Task: estimate the DFT (PBEsol) result for MnCrV2Ta2 in P4mm.
Answer: N(E) within ~0.4 eV of EF 0.826 states/eV per atom and alloy formation enthalpy from the P4/mmm parent compounds V4CrMn and Ta4CrMn 31.32 meV atom⁻¹

Q: What does DFT (PBEsol) give for a film with its surfaces parallel to the (010) planes of AlYO3 (ca. 11 Å thick, in the ordered crystal's own setting, outermost O sites occupied by S)?
A: The valence band maximum below the vacuum level is 6.34 eV.

Task: estimate the vdW-DF2 result for Zn4NiRh2 in I4/mmm.
Answer: N(E) within ~0.4 eV of EF 0.250 states/eV per atom

Task: estimate the AM05 result for Zn2Au2LaMg in P-3m1.
Answer: calculated electronic band gap 0.00 eV

Q: What does PET-OMAD-S (machine-learned potential) give for a (110)-oriented surface of zeta-Fe2N-type CV2 (d_slab = 7.1 Å)?
A: The E_surf is 2.98 J m-2.

Q: What does r2SCAN+SOC give for K substituting for Ba in Ba3Mg4Zn4 in I-42m (1 in 9) (remark: doubtful: it includes the strain energy of another functional's geometry)?
A: The energy of substitution is 0.92 eV.

Q: What does optPBE-vdW give for a (11-20)-oriented surface of CuPt3 in R-3m (d_slab = 8.2 Å)?
A: The N(E) within ~0.2 eV of EF is 1.575 states/eV per atom.

Task: estimate the HISS result for Li2Cs3Br5 in Imm2.
Answer: calculated largest energy gap near the Fermi level 5.955 eV and calculated energy gap between occupied and unoccupied states 5.955 eV

Task: estimate the HSEsol result for a (100)-oriented surface of Co3Si in Pmmn (d_slab = 7.9 Å).
Answer: N(E) within ~0.2 eV of EF 0.189 states/eV per atom, spin polarisation near the Fermi level 38.21 % and largest local magnetic moment (spin contribution) 1.917 μ_B

Q: What does hybrid DFT (HSE06) give for Cu at the Bi position (Cu_Bi) in Bi2SrO6 in P-31m (1 out of 6) (remark: doubtful)?
A: The energy of substitution is 4.93 eV.

Q: What does hybrid DFT (HSE06) give for Cd at the Cu position (Cd_Cu) in Al3Cu2NiScY2 in Amm2 (1 out of 8)?
A: The energy of substitution is 0.28 eV.

Q: What does DFT (PBEsol) give for Zr2HfN in Immm?
A: The mean atomic volume is 17.6 A^3/atom.

Task: estimate the hybrid DFT (HSE06) result for P substituting for O in CaGd2O4 in Fd-3m (1 in 16).
Answer: calculated largest energy gap near the Fermi level 1.715 eV, calculated energy gap between occupied and unoccupied states 1.164 eV, cell spin magnetic moment 57 μ_B and largest local magnetic moment (spin contribution) 6.936 μ_B

Task: estimate the r2SCAN+SOC result for a neutral Ta vacancy (V_Ta) (site 1 of 2) in CrMo3Ta2C6 in P3m1 (48-atom supercell).
Answer: N(E) within ~0.4 eV of EF 0.377 states/eV per atom

Task: estimate the MS-PBEl result for Y at the Hf position (Y_Hf) in ZrHfAsP in P-3m1 (1 out of 8).
Answer: N(E) within ~0.4 eV of EF 0.280 states/eV per atom

Q: What does DFT (r2SCAN) give for θ-Al2O3?
A: The cell length a is 11.81 Å, the lattice parameter b is 2.909 Å and the c-axis lattice parameter is 5.620 Å.
Measurements on it find a = 11.854, b = 2.904, c = 5.622 Å (neutron powder diffraction, on the paper's own axes).